hybrid DFT (HSE06) predicts that monoclinic Cu2GeS3 has a calculated lowest direct bandgap of 1.20 eV. When it is measured, the band gap is 1.59 eV (exciton photoluminescence). hybrid DFT (HSE06) predicts that LiAlSnF6 [#160] has a calculated lowest direct bandgap of 5.94 eV. hybrid DFT (HSE06) predicts that Ba3Au2O6 [#12] has a calculated lowest direct bandgap of 3.35 eV. hybrid DFT (HSE06) gives Cd4B6O13 [#217] a calculated lowest direct bandgap of 4.31 eV. hybrid DFT (HSE06) predicts that CsAsO2 [Ama2] has a calculated lowest direct bandgap of 5.04 eV. hybrid DFT (HSE06) gives Pb5Te3I4 [P-1] a calculated lowest direct bandgap of 1.66 eV. hybrid DFT (HSE06) predicts that KNa2Cu3Sb2 [#166] has a calculated lowest direct bandgap of 1.19 eV. hybrid DFT (HSE06) predicts that RbGa3 [I-4m2] has a calculated lowest direct bandgap of 0.78 eV. hybrid DFT (HSE06) predicts that ordered Na2.5Li0.5BP2 [#2] has a calculated lowest direct bandgap of 2.87 eV. hybrid DFT (HSE06) gives RbKPtTe2 [Imm2] a calculated lowest direct bandgap of 2.24 eV. hybrid DFT (HSE06) predicts that PbCl2-type SnCl2 has a calculated lowest direct bandgap of 4.16 eV. In experiments on it, the band gap is 3.9 eV. hybrid DFT (HSE06) gives Ac2MgGeO6 [#225] a calculated lowest direct bandgap of 5.50 eV.